Simulation summary

Co5Pd10B (I4, #79) | r2SCAN | largest atomic magnetic moment: 2.26 Bohr magnetons | magnetic polarization J: 0.68 T | spin polarization ratio at the Fermi energy (absolute value): 50 % | magnetic energy difference ΔE = E_other − E_FM (lowest-energy other order): 24 meV per magnetic atom
CrV3O9 (P63/mmc, #194) | r2SCAN | largest atomic magnetic moment: 2.25 Bohr magnetons | magnetic polarization J: 0.00 T | magnetic energy difference ΔE = E_other − E_FM (lowest-energy other order): -5 meV per magnetic atom
O3-LiCrO2 | HSE06 | largest atomic magnetic moment: 2.43 Bohr magnetons | magnetic polarization J: 0.00 T | magnetic energy difference ΔE = E_other − E_FM (lowest-energy other order): -49 meV per magnetic atom [experiment: ordered moment 2.68 μB (for Cr, give or take 0.13)]
KNaLa2TiVO8 (P4mm) | r2SCAN | largest atomic magnetic moment: 0.66 Bohr magnetons | magnetic polarization J: 0.00 T | magnetic energy difference ΔE = E_other − E_FM (lowest-energy other order): -70 meV per magnetic atom
Cr9Te16 (P-3m1, #164) | r²SCAN+rVV10 (remark: the magnetic order is undecided) | largest atomic magnetic moment: 3.20 Bohr magnetons | magnetic polarization J: 0.00 T | spin polarization ratio at the Fermi energy (absolute value): 0.00 % | magnetic energy difference ΔE = E_other − E_FM (lowest-energy other order): -2 meV per magnetic atom
Ta2W6CoAl (P2/m) | r2SCAN (remark: the magnetic order is undecided) | largest atomic magnetic moment: 1.49 Bohr magnetons | magnetic polarization J: 0.00 T | spin polarization ratio at the Fermi energy (absolute value): 0.00 % | magnetic energy difference ΔE = E_other − E_FM (lowest-energy other order): -2 meV per magnetic atom
TiCoGe (P4/nmm, #129) | r2SCAN | largest atomic magnetic moment: 0.79 Bohr magnetons | magnetic polarization J: 0.21 T | spin polarization ratio at the Fermi energy (absolute value): 40 % | magnetic energy difference ΔE = E_other − E_FM (lowest-energy other order): 8.7 meV per magnetic atom
Mg3Co2 (P4/mbm, #127) | r2SCAN | largest atomic magnetic moment: 1.68 Bohr magnetons | magnetic polarization J: 0.42 T | spin polarization ratio at the Fermi energy (absolute value): 25 % | magnetic energy difference ΔE = E_other − E_FM (lowest-energy other order): 45.6 meV per magnetic atom
Ta5Cr2C5 (I4/mmm) | r2SCAN | largest atomic magnetic moment: 1.81 Bohr magnetons | magnetic polarization J: 0.00 T | spin polarization ratio at the Fermi energy (absolute value): 0.00 % | magnetic energy difference ΔE = E_other − E_FM (lowest-energy other order): -124 meV per magnetic atom
Sm5ZrN6 (P63/mmc) | r2SCAN (remark: 4f moments left out; the magnetic order is undecided) | largest atomic magnetic moment: 0.17 Bohr magnetons | magnetic polarization J: 0.03 T | spin polarization ratio at the Fermi energy (absolute value): 7 % | magnetic energy difference ΔE = E_other − E_FM (lowest-energy other order): 0.0 meV per magnetic atom
Mn2Cr(BO3)3 (C2/c, #15) | HSE06 (remark: the magnetic order is undecided) | largest atomic magnetic moment: 3.33 Bohr magnetons | magnetic energy difference ΔE = E_other − E_FM (lowest-energy other order): -7 meV per magnetic atom
Gd3AlO (Pm-3m, #221) | r2SCAN | largest atomic magnetic moment: 7.02 Bohr magnetons | magnetic polarization J: 0.00 T | spin polarization ratio at the Fermi energy (absolute value): 0.00 % | magnetic energy difference ΔE = E_other − E_FM (lowest-energy other order): -17 meV per magnetic atom
Fe3NiPt2 (C2/m, #12) | r2SCAN | largest atomic magnetic moment: 3.18 Bohr magnetons | magnetic polarization J: 1.55 T | spin polarization ratio at the Fermi energy (absolute value): 51 % | magnetic energy difference ΔE = E_other − E_FM (lowest-energy other order): 48 meV per magnetic atom
CuP2O6 (P2/c, #13) | r²SCAN+U+rVV10 | largest atomic magnetic moment: 0.76 Bohr magnetons | magnetic polarization J: 0.00 T | magnetic energy difference ΔE = E_other − E_FM (lowest-energy other order): -2 meV per magnetic atom
Gd2O2(CO3) (Pnma, #62) | r2SCAN | largest atomic magnetic moment: 6.87 Bohr magnetons | magnetic polarization J: 0.00 T | magnetic energy difference ΔE = E_other − E_FM (lowest-energy other order): -3 meV per magnetic atom
Ti2IrO6 (P42/mnm, #136) | r2SCAN | largest atomic magnetic moment: 0.44 Bohr magnetons | magnetic polarization J: 0.12 T | magnetic energy difference ΔE = E_other − E_FM (lowest-energy other order): 13 meV per magnetic atom
Ba4Zr27InPb4 (Cmm2) | r2SCAN (remark: the magnetic order is undecided) | largest atomic magnetic moment: 0.05 Bohr magnetons | magnetic polarization J: 0.02 T | spin polarization ratio at the Fermi energy (absolute value): 4 %
Ac2CoO4 (I4/mmm) | r2SCAN | largest atomic magnetic moment: 2.40 Bohr magnetons | magnetic polarization J: 0.00 T
WCo2Zn (Fm-3m, #225) | r2SCAN | largest atomic magnetic moment: 1.13 Bohr magnetons | magnetic polarization J: 0.47 T | spin polarization ratio at the Fermi energy (absolute value): 94 % | magnetic energy difference ΔE = E_other − E_FM (lowest-energy other order): 97 meV per magnetic atom
Heusler Ir2MnAl (Fm-3m, #225) | r2SCAN | largest atomic magnetic moment: 3.77 Bohr magnetons | magnetic polarization J: 0.00 T | spin polarization ratio at the Fermi energy (absolute value): 0.00 % | magnetic energy difference ΔE = E_other − E_FM (lowest-energy other order): -31 meV per magnetic atom
Gd2Pd2O7 pyrochlore | HSE06 | largest atomic magnetic moment: 6.84 Bohr magnetons | magnetic polarization J: 0.00 T | magnetic energy difference ΔE = E_other − E_FM (lowest-energy other order): -2 meV per magnetic atom
KNaBiCu4O8 (Pc, #7) | r2SCAN (remark: the magnetic order is undecided) | largest atomic magnetic moment: 0.34 Bohr magnetons | magnetic polarization J: 0.06 T | spin polarization ratio at the Fermi energy (absolute value): 98 % | magnetic energy difference ΔE = E_other − E_FM (lowest-energy other order): -0.2 meV per magnetic atom
filled skutterudite BaFe4Sb12 | r2SCAN | largest atomic magnetic moment: 1.48 Bohr magnetons | magnetic polarization J: 0.00 T | spin polarization ratio at the Fermi energy (absolute value): 0.00 % | magnetic energy difference ΔE = E_other − E_FM (lowest-energy other order): -44 meV per magnetic atom
GdTiTaO6 (P212121, #19) | r2SCAN (remark: the magnetic order is undecided) | largest atomic magnetic moment: 6.88 Bohr magnetons | magnetic polarization J: 0.00 T | magnetic energy difference ΔE = E_other − E_FM (lowest-energy other order): -1 meV per magnetic atom